formula, symmetry, theory, remark, result, experiment
A15 V₃Ga, -, MS2, in its own antiferromagnetic order, magnetic moment 0.00 μB/atom, -
Ag₂In₂GeSe₆, Cc, AM05, -, volume 26.3 Å³/atom, volume 25.76 Å³/atom (diffraction)
CdCr₂Se₄ spinel, -, revPBE, -, isotropic shear modulus 24.8 GPa; isotropic Young's modulus 65.4 GPa; isotropic Poisson's ratio 0.320; elastic constant C11 83.1 GPa; elastic constant C12 49.5 GPa; elastic constant C13 49.5 GPa, -
NaCl-type BaSe, -, rVV10, -, formation energy -2.11 eV/atom, formation enthalpy -89 kcal/mol (298.15 K)
Ag₂PdO₂, Immm, vdW-DF3-opt2, -, formation energy -0.29 eV/atom, -
Bi₂ZnB₂O₇, Pba2, PBE0, -, volume 12.2 Å³/atom, "volume 12.13 Å³/atom (293 K, diffraction)"
α-PdSn₂, -, revPBE+D3, -, volume 21.2 Å³/atom, volume 21.37 Å³/atom (diffraction)
WCl6, R-3, B3LYP, it relaxed far from the starting structure, formation energy -0.95 eV/atom, formation enthalpy -594.13 kJ/mol